anisotropic Eliashberg theory in r2SCAN predicts that TiVAl4B12 (P6mm) has a r2SCAN superconducting critical temperature from the anisotropic Eliashberg equations of 4.5 K.
anisotropic Eliashberg theory in r2SCAN predicts that Ac3ThBi4 (R-3m) has a r2SCAN superconducting critical temperature from the anisotropic Eliashberg equations of 0.0 K.
anisotropic Eliashberg theory in r2SCAN gives RbNb₆S₈ (P6̄) a r2SCAN superconducting critical temperature from the anisotropic Eliashberg equations of 0.8 K.
anisotropic Eliashberg theory in r2SCAN gives Na₄B₅C₅ (Cm) a r2SCAN superconducting critical temperature from the anisotropic Eliashberg equations of 89.3 K.
anisotropic Eliashberg theory in r2SCAN predicts that Sc₅O₆ (C2/m) has a r2SCAN superconducting critical temperature from the anisotropic Eliashberg equations of 6.1 K.
anisotropic Eliashberg theory in r2SCAN predicts that AlB2-type CaB₂ has a r2SCAN superconducting critical temperature from the anisotropic Eliashberg equations of 68.8 K.
anisotropic Eliashberg theory in r2SCAN gives ErGa₃ (Pm3̄m) a r2SCAN superconducting critical temperature from the anisotropic Eliashberg equations of 3.3 K.
anisotropic Eliashberg theory in r2SCAN predicts that WRhPt (Imm2) has a r2SCAN superconducting critical temperature from the anisotropic Eliashberg equations of 0.6 K.
anisotropic Eliashberg theory in r2SCAN predicts that MgZn2-type TmRe₂ has a r2SCAN superconducting critical temperature from the anisotropic Eliashberg equations of 3.9 K.
anisotropic Eliashberg theory in r2SCAN predicts that Cu₃ZnS₄ (P4̄3m) has a r2SCAN superconducting critical temperature from the anisotropic Eliashberg equations of 1.3 K.
anisotropic Eliashberg theory in r2SCAN predicts that Nb₆InSi (F4₁32) has a r2SCAN superconducting critical temperature from the anisotropic Eliashberg equations of 22.1 K.
anisotropic Eliashberg theory in r2SCAN predicts that Cu₅CdSn₂Te₄Se₄ (P4̄2m) has a r2SCAN superconducting critical temperature from the anisotropic Eliashberg equations of 0.0 K.
anisotropic Eliashberg theory in r2SCAN gives β-PdBi₂ a r2SCAN superconducting critical temperature from the anisotropic Eliashberg equations of 4.6 K. When it is measured, the superconducting temperature is 4.9 K (β, single crystal).
anisotropic Eliashberg theory in r2SCAN predicts that NbMo₆N₄ (C2/m) has a r2SCAN superconducting critical temperature from the anisotropic Eliashberg equations of 7.3 K.
anisotropic Eliashberg theory in r2SCAN gives alpha-Zr₅Si₄ a r2SCAN superconducting critical temperature from the anisotropic Eliashberg equations of 0.2 K.
anisotropic Eliashberg theory in r2SCAN predicts that HgSn₃SbAs (P2₁/m) has a r2SCAN superconducting critical temperature from the anisotropic Eliashberg equations of 5.1 K.
anisotropic Eliashberg theory in r2SCAN predicts that ScC (Pmmn) has a r2SCAN superconducting critical temperature from the anisotropic Eliashberg equations of 5.6 K.
anisotropic Eliashberg theory in r2SCAN gives La₄Sb₃ (I4/mmm) a r2SCAN superconducting critical temperature from the anisotropic Eliashberg equations of 7.2 K. Experimentally, La4Sb3 (anti-Th3P4 type, I-43d) has a superconducting temperature of 0.25 K.
anisotropic Eliashberg theory in r2SCAN predicts that ScHf5N5 (C2/m) has a r2SCAN superconducting critical temperature from the anisotropic Eliashberg equations of 2.3 K.
anisotropic Eliashberg theory in r2SCAN predicts that Ti₃NbC₄ (I4/mmm) has a r2SCAN superconducting critical temperature from the anisotropic Eliashberg equations of 1.0 K.
anisotropic Eliashberg theory in r2SCAN gives LaPt2B2C (I4/mmm) a r2SCAN superconducting critical temperature from the anisotropic Eliashberg equations of 12.1 K. As measured, it has a superconducting temperature of 10.5 K.
anisotropic Eliashberg theory in r2SCAN gives HoRuAsO (P4/nmm) a r2SCAN superconducting critical temperature from the anisotropic Eliashberg equations of 0.0 K.
anisotropic Eliashberg theory in r2SCAN gives Ti2Nb2In (P4/nmm) a r2SCAN superconducting critical temperature from the anisotropic Eliashberg equations of 7.9 K.
anisotropic Eliashberg theory in r2SCAN gives HfB (Cmcm) a r2SCAN superconducting critical temperature from the anisotropic Eliashberg equations of 0.3 K. In the lab, HfB (cubic, Fm-3m) shows a superconducting temperature of 3.1 K (extra diffraction lines present).
anisotropic Eliashberg theory in r2SCAN predicts that Ni3H2Se (I4/mmm) has a r2SCAN superconducting critical temperature from the anisotropic Eliashberg equations of 0.6 K.
anisotropic Eliashberg theory in r2SCAN gives YZrAl6 (P4/mmm) a r2SCAN superconducting critical temperature from the anisotropic Eliashberg equations of 0.0 K.
anisotropic Eliashberg theory in r2SCAN gives C14 Laves phase ScRe₂ a r2SCAN superconducting critical temperature from the anisotropic Eliashberg equations of 3.8 K. Experiment gives ScRe2 (P63/mmc) a superconducting temperature of 4.2 K (MgZn2 type).
anisotropic Eliashberg theory in r2SCAN predicts that ThTl₃ (Pm3̄m) has a r2SCAN superconducting critical temperature from the anisotropic Eliashberg equations of 0.3 K. When it is measured, the superconducting temperature is 0.87 K.
anisotropic Eliashberg theory in r2SCAN predicts that Sc₄O₃N (Pm3̄m) has a r2SCAN superconducting critical temperature from the anisotropic Eliashberg equations of 4.9 K.
anisotropic Eliashberg theory in r2SCAN gives hcp Re (P6₃/mmc) a r2SCAN superconducting critical temperature from the anisotropic Eliashberg equations of 6.9 K. As measured, it has a superconducting temperature of 1.699 K (natural isotopic composition).
anisotropic Eliashberg theory in r2SCAN gives Ge₂Mo₂N₅ (P6₃/mmc) a r2SCAN superconducting critical temperature from the anisotropic Eliashberg equations of 0.4 K.
anisotropic Eliashberg theory in r2SCAN gives Ta₃B₄ (Immm) a r2SCAN superconducting critical temperature from the anisotropic Eliashberg equations of 0.4 K.